Calculated properties

DFT (PBE) gives rhombohedral Pb3CdS4 (R-3m) (+2% biaxial strain in the (0001) plane) a mean atomic volume of 25.9 Å3/atom.

WC predicts that hexagonal BaHgBi (P63/mmc) (at 1 GPa) (remark: doubtful: it relaxed to a cell whose proportions differ from the given one's by over 8%) has a mean atomic volume of 30.7 Å3/atom.

DFT (PBEsol) predicts that hexagonal W2Mn3Si (P63/mmc) (-1.2% uniaxial strain along [0001]) has a mean atomic volume of 12.3 Å3/atom.

PET-OMAD-S (machine-learned potential) gives tetragonal TaNbSe8 (P422) (+1.6% biaxial strain in the (001) plane) a mean atomic volume of 22.6 Å3/atom.

In the lab, unstrained MgTl (Pm-3m) shows a volume of 23.88 Å³/atom (diffraction). DFT (PBEsol) predicts that CsCl-type MgTl (+1.5% biaxial strain in the (001) plane) has a mean atomic volume of 24.0 Å3/atom.

SevenNet-l3i5 (machine-learned potential) predicts that AlGaP2 (Pmm2) has a mean atomic volume of 20.8 Å3/atom.

MACE-MPA-0 (machine-learned potential) predicts that tetragonal Mg3ZnS2Se2 (I4/mmm) has a mean atomic volume of 19.0 Å3/atom.

MACE-MPA-0+D3(BJ) (machine-learned potential) predicts that β-InSe (at 1.5 GPa) has a mean atomic volume of 29.0 Å3/atom.

DFT (PBEsol) gives SrAl2HfO6 (R32) (at 12 GPa) a mean atomic volume of 9.6 Å3/atom.

PET-OMat-S (machine-learned potential) predicts that cubic perovskite KNiF3 (+1.2% uniaxial strain along [110]) has a mean atomic volume of 13.5 Å3/atom.

PET-MAD-S 1.6+D3(BJ) (machine-learned potential) gives monoclinic InGa2Sb3 (Cm) a mean atomic volume of 30.4 Å3/atom.

DFT (PBE) predicts that monoclinic Nb4AsP3 (C2) (+1% biaxial strain in the (001) plane) has a mean atomic volume of 16.7 Å3/atom.

Measurements on Y2O3 (Ia-3) find a volume of 14.91 Å³/atom (diffraction). PET-MAD-S 1.6 (machine-learned potential) gives C-type Y2O3 a mean atomic volume of 15.0 Å3/atom.

DFT (PBEsol) predicts that monoclinic ZrTi3O8 (P2/m) has a mean atomic volume of 10.9 Å3/atom.

EAM (force field) gives trigonal AgPd (P3m1) (-2.4% biaxial strain in the (11-20) plane) a mean atomic volume of 15.6 Å3/atom.

r2SCAN meta-GGA predicts that rhombohedral PbCdSeTe (R3m) has a mean atomic volume of 28.7 Å3/atom.

Experiment gives unstrained WN2 (R-3m) a volume of 13.18 Å³/atom (diffraction). DFT (PBE) gives hexagonal WN2 (P63/mmc) (-2.4% uniaxial strain along [0001]) a mean atomic volume of 9.6 Å3/atom.

DFT (PBE) gives rhombohedral Al2PBi (R3m) (+0.75% biaxial strain in the (11-20) plane) a mean atomic volume of 26.7 Å3/atom.

DFT (PBEsol) predicts that TiHfO4 (Cmmm) (-0.8% biaxial strain in the (001) plane) has a mean atomic volume of 11.3 Å3/atom.

When unstrained NiAs (P63/mmc) is measured, the volume is 14.07 Å³/atom (diffraction). DFT (PBE) gives nickeline (NiAs) (P63/mmc) (-1% biaxial strain in the (0001) plane) a mean atomic volume of 14.4 Å3/atom.

DFT (PBEsol) gives tetragonal MnFePt2 (I-4m2) (remark: not the ground state) a mean atomic volume of 13.9 Å3/atom.

DFT (PBE) predicts that rhombohedral MnFe10Cu4Ge5 (R-3m) has a mean atomic volume of 12.0 Å3/atom.

DFT (PBE) gives CoRu2Si6 (P-3m1) a mean atomic volume of 14.3 Å3/atom.

PBE+D3(BJ) gives trigonal TaMoSSe3 (P3m1) a mean atomic volume of 19.9 Å3/atom.

PET-OMat-S (machine-learned potential) gives tetragonal Ti2AgIn (P4mm) a mean atomic volume of 18.5 Å3/atom.

In the lab, Rh (Fm-3m) shows a volume of 13.75 Å³/atom (diffraction). SCAN predicts that Rh has a mean atomic volume of 13.5 Å3/atom.

When unstrained WS2 (R3m) is measured, the volume is 17.74 Å³/atom (diffraction). GFN1-xTB (tight binding) predicts that 3R-WS2 (R3m) (-3% biaxial strain in the (0001) plane) has a mean atomic volume of 16.1 Å3/atom.

In experiments on GeO2 (P42/mnm), the volume is 9.26 Å³/atom (diffraction). DFT (PBE) gives orthorhombic GeO2 (C2221) a mean atomic volume of 17.0 Å3/atom.

PET-OMat-S (machine-learned potential) gives Ga5P2As3 (R3m) a mean atomic volume of 22.6 Å3/atom.

DFT (PBE) gives tetragonal Ge2SeS (P4/mmm) a mean atomic volume of 21.4 Å3/atom.

PBE+D3(BJ) gives monoclinic Zn3Bi2S2Cl8 (C2/m) (-1% biaxial strain in the (001) plane) a mean atomic volume of 23.4 Å3/atom.

DFT (PBEsol) gives tetragonal Mn3CuAs2 (P4mm) (+3.6% uniaxial strain along [110]) a mean atomic volume of 13.5 Å3/atom.